Calculated properties

Zr3TiSb4 in P-3m1; r2SCAN+SOC (remark: doubtful: it includes the strain energy of another functional's geometry); energy relative to the P3m1 order 2.486 meV/atom
TaSbRh6 in P4/mmm, -3.6% [110] uniaxial strain; BLYP; density of states within about 0.2 eV of the Fermi level 0.640 states/eV per atom
MgBeZn2Se4 in I-42m; MACE-MPA-0 (machine-learned potential); energy of formation -0.86 eV per atom
SnTiO3 in I4/m; SevenNet-0 (machine-learned potential) (remark: without LO-TO splitting); top optical phonon 773 cm⁻¹ [measured: SnTiO3 (R-3): highest zone-centre phonon = 706 cm⁻¹ (powder, 300 K, Raman)]
InCu7O4 in C2/m; PBEsol; energy of formation -0.40 eV per atom
Na2Mg2AsP in P-4m2; HSEsol; calculated band gap 1.94 eV
LaHfSbO6 in P312, -0.5% biaxial strain in the (11-20) plane; r2SCAN; lattice constant a 5.369 Å; lattice constant c 5.122 Å; density 6.917 g/cm³; mean distance to the nearest neighbour 2.052 Å; shortest distance from Sb to its first shell of neighbours 1.990 Å; longest distance from Sb to its first shell of neighbours 1.994 Å
Hg7Ag2 in P-31m, using the Au7Ag2 cell parameters; MACE-MPA-0 (machine-learned potential); bulk modulus 167 GPa